First-principles data

Task: estimate the r²SCAN result for antimony-site germanium (GeSb) in Cu1 Sb1 Sr1 (No. 194) (sublattice concentration 1/8).
Answer: DOS within ~0.4 eV of E_F 0.126 states/eV per atom

Q: What does PET-OMat-S+D3(BJ) (machine-learned potential) give for a neutral vacancy on the boron sublattice (VB) in B6 Sr1 (No. 221) (supercell size: 56 atoms, chemical potential limit: B-rich)?
A: The energy of formation is 4.55 eV.

Task: estimate the PBEsol result for a neutral vacancy on the oxygen sublattice (VO) (site 2 of 4) in O9 Re1 W2 (No. 65) (24-atom host supercell).
Answer: DOS within ~0.4 eV of E_F 0.318 states/eV per atom

Task: estimate the PBEsol result for CrB-type CaSi.
Answer: DOS within ~0.2 eV of E_F 0.481 states/eV per atom

Q: What does PBEsol give for the alpha-Zr (112̄0) surface (d_slab = 8.1 Å)?
A: The work function φ is 2.51 eV.
Experimentally, Zr (hcp, P63/mmc) has a work function of 4.1 eV (298.15 K).

Q: What does PBE+D3(BJ) give for sulfur-site antimony (SbS) in ordered In₀.₅Ga₀.₅S₀.₅Se₀.₅ (No. 8) (sublattice concentration 1/9)?
A: The lattice constant a is 11.08 Å, the cell parameter along the b axis is 3.916 Å, the unit cell dimension c is 4.598 Å, the doped-site bond distance d_avg, averaged over the 3 nearest neighbours is 2.812 Å and the volume change per atom is 1.378 %.

Task: estimate the SevenNet-l3i5 (machine-learned potential) result for Nb1 Ru3 Ta2 (No. 123).
Answer: average volume per atom 16.1 Å3/atom

Task: estimate the PBEsol result for Ni4CuAgTe8 (F-43m).
Answer: mass per unit volume 7.394 g cm⁻³, average nearest-neighbor distance 2.570 Å, lattice constant a 10.86 Å, average bond length from Ag to its 4 closest atoms 2.651 Å and average bond length from Cu to its 4 closest atoms 2.564 Å

Task: estimate the LDA result for the Al2 As2 Ga1 P1 (112̄0) surface (No. 156) (d_slab = 5.9 Å).
Answer: calculated electronic band gap 0.31 eV

Task: estimate the r²SCAN result for GaAlTeO6 (P-421m).
Answer: minimum optical phonon frequency ω_min at the Γ point (imaginary modes negative) 136.5 cm⁻¹

Q: What does PBE give for the ordered CdS₀.₂Se₀.₈ (100) surface (No. 44) (d_slab = 6.5 Å)?
A: The EA is 4.19 eV.

Q: What does PBE give for ordered Hg₀.₅Mg₀.₅Se (No. 156)?
A: The calculated largest spacing between adjacent energy levels near the Fermi level is 0.307 eV and the calculated energy gap between occupied and unoccupied states is 0.307 eV.

Task: estimate the PBEsol result for the La1 Ni2 P2 (100) surface (No. 139) (d_slab = 8.0 Å).
Answer: calculated electronic band gap 0.00 eV
In the lab, bulk La1 Ni2 P2 (I4/mmm) shows a band gap of 0 eV (metallic, no gap).

Q: What does PBEsol give for a neutral vacancy on the oxygen sublattice (VO) (site 1 of 7) in orthorhombic La₂Ti₂O₇ (No. 36) (44-atom host supercell)?
A: The greatest distance moved by any host atom is 0.727 Å.

Q: What does PBE give for the B2 FeAl (110) surface (d_slab = 8.1 Å)?
A: The surface energy σ is 1.94 J m-2.

Task: estimate the r²SCAN result for Sn substituting for Al in wurtzite AlN (P63mc) (1 in 24) (remark: doubtful).
Answer: substitutional energy 6.20 eV

Q: What does MACE-MPA-0 (machine-learned potential) give for Al1 As6 Ga2 In3 (No. 1)?
A: The average volume per atom is 26.6 Å3/atom.

Task: estimate the r²SCAN result for Hf1 Na2 O4 Zn1 (No. 12).
Answer: average volume per atom 11.5 Å3/atom

Task: estimate the PET-OMat-S (machine-learned potential) result for C1 Hf2 Mo2 N1 (No. 65).
Answer: average volume per atom 14.1 Å3/atom

Task: estimate the PBE result for the Fe1 Sb2 (010) surface (No. 58) (d_slab = 16.3 Å).
Answer: DOS within ~0.2 eV of E_F 0.848 states/eV per atom, spin polarisation near the Fermi level -34.09 % and highest spin moment of any atom 2.047 Bohr magnetons

Q: What does LDA give for Ti substituting for Cr (site 2 of 2) in CrMn2GaN (Pmm2) (25% Ti)?
A: The lattice constant a is 3.696 Å, the cell parameter along the b axis is 3.717 Å, the unit cell dimension c is 7.563 Å, the doped-site bond distance d_avg, averaged over the 2 nearest neighbours is 1.989 Å and the volume change per atom is 1.771 %.

Q: What does PBE0@PBE give for Al2PSb (R3m)?
A: The calculated electronic band gap is 1.64 eV.

Task: estimate the PBE result for the (11-20) surface of YInAl2N4 (R3m) (6.3 Å film).
Answer: EA 3.53 eV

Q: What does r2SCAN+D3(BJ) give for an atomically thin sheet of Bi1 Ca1 F1 S2 (No. 129) (2L) (remark: doubtful: the k-points may have missed a band edge, or a crossing of bands)?
A: The EA is 4.32 eV.

Task: estimate the PBE+D3 result for the wurtzite GaAs (112̄0) surface (No. 186) (d_slab = 8.0 Å).
Answer: EA 3.60 eV
In experiments on GaAs (F-43m), the electron affinity is 4.07 eV (p-type).

Task: estimate the BLYP+D3 result for a sheet of Zn2PBr (R3m) (1 layer) (remark: doubtful).
Answer: EA 3.23 eV

Task: estimate the PBE result for a neutral Mo vacancy in β-MoSi2 (P6222) (27-atom cell).
Answer: average outward displacement of the defect's nearest neighbors -0.054 Å and greatest distance moved by any host atom 0.117 Å

Task: estimate the HSE06@PBE result for the (110) surface of tetragonal SrC2 (I4/mmm) (14.6 Å film).
Answer: EA 2.60 eV

Task: estimate the rigid-ion Morse (force field) result for ordered Sn₀.₂₅Ge₀.₂₅Si₀.₅O₂ (No. 2).
Answer: G_VRH 137.9 GPa, Hill Young's modulus E_H 354.2 GPa, maximum zone-centre phonon frequency ω_max of the modelled cell 971.2 cm⁻¹ and mixing enthalpy with respect to P21/c GeSiO₄ and P21/c SnSiO₄ 11.54 meV atom⁻¹

Task: estimate the AM05 result for a neutral vacancy on the potassium sublattice (VK) in ordered KTa₀.₅Nb₀.₅O₃ (No. 225) (40-atom supercell, referenced to the pure elements) (remark: doubtful: it includes the strain energy of another functional's geometry).
Answer: energy of formation 4.13 eV

Task: estimate the PBE result for ScInAlN3 (Cc).
Answer: average volume per atom 13.5 Å3/atom

Task: estimate the AM05 result for a neutral vacancy on the tin sublattice (VSn) in ordered Sn₀.₅Ge₀.₅O₂ (No. 65) (24-atom host supercell).
Answer: M_tot per cell 3.926 Bohr magnetons and highest spin moment of any atom 0.769 Bohr magnetons